First-principles data

Within r²SCAN, AcGe2 [#141] is found to have a formation enthalpy of -0.71 eV/atom.

The (10-1) surface plane of Ga2Se5 [#12] was studied in r²SCAN+rVV10, where its surface energy γ equals 0.17 J/m2.

CaVO2 [#166] was studied in Boltzmann equation in the hybrid HSE06 (remark: without scattering by spins), where its κL,max/κL,min at 300 K (HSE06, BTE) equals 1.25, its LTC in the most thermally resistive direction at 300 K from the phonon Boltzmann equation at the HSE06 level equals 23.81 W/(m·K) and its directionally averaged HSE06 κL at 300 K equals 27.79 W/(m·K).

Within r²SCAN+U, Cu5Zn6V6O26 [#2] is found to have a bulk modulus B0 of 90 GPa.

The (0001) surface of Bi4GeSe7 [P-3m1] was studied in r²SCAN, where its surface energy γ equals 0.04 J/m2.

Gd4Mo4O11 [#55] was studied in PBEsol+U, on the structure from r²SCAN, of the electrons alone, at long wavelengths, where its n equals 2.925 and its double refraction equals 0.995.

Within an optimally tuned hybrid with spin-orbit coupling, CuZnGaSe3 [#8] is found to have a theoretical energy gap of 1.52 eV.

KTaWO6 [Ima2] was studied in Boltzmann equation in r²SCAN, where its r2SCAN BTE coherent share of κ_lat at 300 K equals 31.00 %, its max-to-min anisotropy ratio of the phonon thermal conductivity at 300 K from r²SCAN BTE calculations equals 1.20, its smallest principal value of the lattice thermal conductivity tensor at 300 K from the Boltzmann transport equation with r²SCAN equals 1.55 W/(m·K), its mean phonon Γ/ω at 300 K (r2SCAN BTE) equals 5.90 % and its average lattice thermal conductivity at 300 K (r2SCAN) equals 1.73 W/(m·K).

Measurements on CaZn2P2 (P-3m1) find a thermal conductivity of 3.3 W/(m K) (295 K, experimental lattice thermal conductivity). Within r²SCAN+rVV10, CaZn2P2 [#164] is found to have a lattice thermal conductivity along the a axis at 300 K from the Boltzmann transport equation with r2SCAN of 7.99 W/(m·K), a r2SCAN lattice thermal conductivity κL in the b direction at 300 K from the phonon Boltzmann equation of 7.99 W/(m·K), a c-axis lattice thermal conductivity at 300 K from the Boltzmann transport equation with r2SCAN of 5.30 W/(m·K), a phonon mean free path at 50% cumulative lattice thermal conductivity at 300 K (BTE, r2SCAN) of 53.9 nm, an average LTC at 300 K excluding isotope scattering, from r2SCAN Boltzmann transport calculations of 7.34 W/(m·K) and a four-phonon scattering fraction for heat-carrying modes at 300 K from the Boltzmann transport equation with r2SCAN of 6.9 %.

Within HSE06 with spin-orbit coupling, In4Bi3As [#215] is found to have an Eg (HSE06+SOC) of 0.00 eV and a signed inversion gap at the HSE06 level (positive if normal, negative if inverted) of -1.72 eV.

Within r²SCAN, Ag2SiS3 [#9] is found to have a net magnetization of 0.00 Bohr magnetons per atom.

3C-aluminum nitride was studied in a calculation of effective masses (r²SCAN on HSE06's structure, without spin-orbit coupling), where its conduction-band density of states effective mass equals 0.80 m_e, its DOS effective mass md* for holes equals 8.55 m_e, its mean hole effective mass mh* equals 1.38 m_e, its m*e along the lightest axis equals 0.38 m_e, its effective electron mass mn* in the direction of largest mass equals 0.38 m_e and its splitting between the spin-up and spin-down conduction band minima equals 0.00 eV.